formula & space group & system & experimental value & functional & remark & result \\
\hline
V3Cr5 & P4/mmm & - & - & LDA & - & mean density of states in a window of roughly ±0.4 eV centred on E_F 0.722 states/eV per atom \\
In₄Se₃S & Pm, monoclinic & 2D slab, 1L & - & r²SCAN+D3(BJ) & - & cleavage energy 0.25 J/m^2 \\
Gd2S3-type Y2O3 & Pnma & - & Y2O3 (Ia-3): optical gap 5.61 eV (polycrystal, Tauc analysis of the UV absorption edge) & HSE06 & - & calculated E_g 4.33 eV \\
PdTi₂Si₂ & P4/mbm, tetragonal & - & - & r²SCAN+SOC & - & average volume per atom 14.7 A^3/atom \\
ZrPt6Sn & P4/mmm & Hf substituting for Zr, 1 in 4 & - & PBEsol & - & substitution energy -0.15 eV \\
W₂NiCoP₄ & P3̄m1, trigonal & - & - & HSE06 & - & mean density of states in a window of roughly ±0.2 eV centred on E_F 0.242 states/eV per atom \\
La2Zn3Al6 & P-62m & (10-10) surface, 20.1 Å film & - & PBEsol & - & mean density of states in a window of roughly ±0.2 eV centred on E_F 0.475 states/eV per atom \\
AgPd₆Hf & P4/mmm, tetragonal & Cu at the Ag position, 1-in-4 replacement & - & PBEsol & - & mean density of states in a window of roughly ±0.4 eV centred on E_F 0.809 states/eV per atom \\
La2Zn3Ga4Sn & C222 & Lu substituting for La, 1 in 6 & - & HSEsol & - & mean density of states in a window of roughly ±0.4 eV centred on E_F 0.231 states/eV per atom \\
Hf₄C₂SbTe & P6̄m2, hexagonal & - & - & PBEsol & - & mean density of states in a window of roughly ±0.4 eV centred on E_F 0.329 states/eV per atom \\
InMgPd₆ & Cmmm, orthorhombic & - & - & vdW-DF3-opt2 & - & enthalpy of formation -0.46 eV per atom \\
Al₂VTi & P4/mmm, tetragonal & Hf at the Ti position, 1-in-9 replacement & - & r2SCAN & - & a 2.742 Å; unit-cell parameter c 8.067 Å; average distance from the dopant site to its 12 nearest neighbors 2.849 Å; relative change in mean atomic volume 0.969 % \\
IrCuIn4 & Fmmm & neutral Ir vacancy, 24-atom cell & - & PBEsol & - & mean density of states in a window of roughly ±0.4 eV centred on E_F 0.476 states/eV per atom \\
Pb₅SSe₃Te & I4mm, tetragonal & neutral H interstitial defect, 30-atom simulation cell, with respect to the elemental phases & - & HSE06 & doubtful: it includes the strain energy of another functional's geometry & formation enthalpy 1.97 eV \\
Cd2ZnSeTe2 & Cm & (010) surface, 6.6 Å film & - & LDA & - & electron affinity (EA) 3.87 eV \\
Ni₂PtMo & I4̄m2, tetragonal & (100) surface, d_slab = 5.4 Å & - & r²SCAN+rVV10 & - & electron work function 5.00 eV \\
Ir₃Ca₅O₁₂ & P6̄2m, hexagonal & Sn at the Ir position, 1-in-6 replacement & - & LDA & doubtful: it includes the strain energy of another functional's geometry & substitution energy -1.83 eV \\
Mg4Y5Ag & P4/mmm & La substituting for Y (site 3 of 3), 1 in 20 & - & GAM & doubtful: it includes the strain energy of another functional's geometry & substitution energy 0.05 eV \\
Nb2CrFeRu2 & C2/m & - & - & r2SCAN & doubtful & total magnetic moment per atom 0.23 Bohr magnetons per atom \\
Pt₂Co & I4₁/amd, tetragonal & (110) surface, d_slab = 5.4 Å & - & MEAM (force field) & - & surface formation energy 2.23 J/m^2 \\
AuPdSrAs₂ & - & slab model of the (100) surface, ~9 Å thick, indexed on the ordered crystal's axes, outermost Au replaced by Ag & - & HISS+SOC & - & mean density of states in a window of roughly ±0.2 eV centred on E_F 0.304 states/eV per atom \\
In₂NaKI₄ & P2/m, monoclinic & neutral Ar interstitial defect, 32-atom simulation cell, with respect to the elemental phases & - & WC & doubtful: it includes the strain energy of another functional's geometry & formation enthalpy 0.48 eV \\
SrPdP & P-6m2 & (11-20) surface, 6.1 Å film & - & MS-PBEl & doubtful: it includes the strain energy of another functional's geometry & surface formation energy 1.01 J/m^2 \\
V6MoWMn8 & Fmmm & - & - & WC & doubtful: it includes the strain energy of another functional's geometry & enthalpy of formation -0.21 eV per atom \\